Q: What does rigid-ion Morse (force field) give for monoclinic MgGeO3 (Cm)?
A: The volume is 11 Å³ per atom.
Measurements on MgGeO3 (C2/c) find a volume of 10.88 Å³/atom (293 K, diffraction).

Task: estimate the r2SCAN result for ThGeO4 (I41/amd).
Answer: volume 14 Å³ per atom
Experimentally, ThGeO4 (I41/amd) has a volume of 14.24 Å³/atom (diffraction).